How well do first-principles methods describe C14H12CoN2O10 (P-1)?

Volume. Calculations give 9.337 Å³/atom with rVV10 and 9.083 Å³/atom with r2SCAN+rVV10. Experiment gives 9.77 Å³/atom (293 K, diffraction).